* Rb2AgSbCl6 [Fm-3m], +2.4% biaxial strain in the (111) plane: PBEsol calculated E<sub>gap</sub> 1.02 eV
* PdNiGeSi [#6], uniaxial strain ε = -1% along [100]: r2SCAN atomic volume 14.0 Å³/atom
* Zn<sub>6</sub>SSe<sub>5</sub> [#156]: PBE effective mass of electrons 0.11 m_0
* Ni [#225]: SCAN atomic volume 10.3 Å³/atom [observed: volume = 10.94 Å³/atom (diffraction)]
* NaCl-type TmSb: LDA average v<sub>F</sub> 0.815 10⁵ m/s, spin polarisation of the electronic states near the Fermi level -89.31 %, maximum spin magnetic moment on a single atom 1.539 μB
* ordered Ga<sub>0.5</sub>Al<sub>0.5</sub>N [#123], ε<sub>biax</sub> = -1.6% in the (001) plane: LDA strain-induced change in total energy 6.924 meV/atom, mean in-plane stress σ<sub>∥</sub> (positive = tensile) -8.204 GPa
* CdZnO2 [R3m]: LDA lowest q = 0 optical phonon frequency ν<sub>opt</sub> (minus sign if imaginary) 55.66 cm⁻¹
* C15 HfNi2 [Fd-3m]: vdW-DF-cx atomic volume 13.4 Å³/atom [observed: volume = 13.72 Å³/atom (diffraction)]
* Ti<sub>2</sub>NbCo<sub>9</sub> [#65], uniaxial strain ε = +3.6% along [100]: PET-MAD-S 1.6 (machine-learned potential) strain-induced change in total energy 12.86 meV/atom, uniaxial stress (tension positive) 9.602 GPa
* ordered W<sub>0.5</sub>Mo<sub>0.5</sub>Al<sub>5</sub> [#149], ε<sub>biax</sub> = +2% in the (0001) plane: MACE-MPA-0 (machine-learned potential) atomic volume 15.6 Å³/atom
* SrGeN<sub>2</sub> [#129]: PBE elastic modulus C<sub>11</sub> 151.6 GPa, elastic modulus C<sub>12</sub> 159.4 GPa, elastic modulus C<sub>13</sub> 54.27 GPa, elastic modulus C<sub>33</sub> 186.0 GPa, elastic modulus C<sub>44</sub> 54.13 GPa
* Pt3Fe [Pm-3m], on the lattice of Ni3Fe: MACE-MPA-0 (machine-learned potential) (remark: without LO-TO splitting) highest Γ-point phonon frequency 349 cm⁻¹
* NaMgP [P63mc]: LDA (remark: doubtful) static relative permittivity 11.1
* Cu<sub>2</sub>ScGaO<sub>4</sub> [#164]: PBEsol (remark: without LO-TO splitting) highest Γ-point phonon frequency 744 cm⁻¹
* rutile FeF<sub>2</sub> [#136], uniaxial strain ε = +1% along [001]: r2SCAN atomic volume 12.0 Å³/atom [observed: unstrained FeF2 (P42/mnm): volume = 12.17 Å³/atom (diffraction)]
* zincblende GaSb [#216]: PBE bulk modulus 45 GPa [observed: bulk modulus = 57 GPa (zincblende)]